First-principles data

| Formula | Symmetry | Case | expt. | Theory | Result |
|---|---|---|---|---|---|
| Sr2Sn2Bi | Cmmm | (110) surface, 8.7 Å film | - | r2SCAN | vacuum work function 3.25 eV |
| CaNi₂ (10-10) surface | P6₃/mmc | 13.0 Å film | bulk CaNi2 (Fd-3m): band gap 0 eV (a metal, no gap) | r2SCAN | calculated electronic band gap 0.00 eV |